First-principles data

Nb4C3 in R3m was studied in r²SCAN, where its average volume per atom equals 13 Å³/atom.

Al4NP2As in R3m was studied in AM05, where its average volume per atom equals 18 Å³/atom.

Within HSE06, Pd2In3 in P-3m1 (-1% uniaxial strain along [11-20]) is found to have an average volume per atom of 20 Å³/atom.

Within BEEF-vdW, Zn3GaAlSe6 in R3m is found to have an average volume per atom of 24 Å³/atom.

In experiments on unstrained BaNb2O6 (P21/c), the volume is 13.86 Å³/atom (diffraction). Within optB88-vdW, BaNb2O6 (barium metaniobate) in C2/m (-0.8% uniaxial strain along [001]) is found to have an average volume per atom of 16 Å³/atom.

TiPdGeSi in Pmn21 was studied in PET-MAD-S 1.6 (machine-learned potential), where its average volume per atom equals 16 Å³/atom.

Within r²SCAN, RbGaH4 in F-43m (-0.5% biaxial strain in the (111) plane) is found to have an average volume per atom of 18 Å³/atom.

Within HSE06+D3, ZrAs2O6F2 in P-3m1 (at 6 GPa) is found to have an average volume per atom of 12 Å³/atom.